First-principles data

## rock-salt calcium selenide, lattice parameters and atomic positions from r2SCAN+rVV10
HSE06 with spin-orbit coupling results
calculated VBM–CBM gap: 2.82 eV
measured: band gap 3.85 eV (NaCl type, single crystal, 2 K, indirect, X conduction band to Γ valence band)

## CsSbSe2 (P21/c), lattice parameters and atomic positions from r2SCAN+rVV10
G0W0@r2SCAN results
calculated VBM–CBM gap: 2.37 eV

## Rb2Zn3Se4O12 (P21/c)
HSEsol results
calculated VBM–CBM gap: 5.66 eV

## boron subphosphide (B6P) (R-3m), structure from r2SCAN relaxation
G0W0@HSE06 results
calculated VBM–CBM gap: 3.51 eV
measured: band gap 3.4 eV (rhombohedral, 298 K, indirect)

## BiAgP2S6 (P-1), lattice parameters and atomic positions from r2SCAN+rVV10
r2SCAN0 results
calculated VBM–CBM gap: 2.77 eV
measured: band gap 1.7 eV (powder, 295 K, diffuse reflectance)

## CeRu4P12 (Im-3)
DFT-LDA results
calculated VBM–CBM gap: 0.13 eV
measured: band gap 0.08 eV (filled skutterudite, NMR)

## sphalerite-type cadmium telluride, lattice parameters and atomic positions from r2SCAN+rVV10
HSE results
calculated VBM–CBM gap: 1.57 eV
measured: band gap 1.5 eV (bulk)

## double perovskite lanthanum magnesium titanate
HSE06+D3 results
calculated VBM–CBM gap: 5.05 eV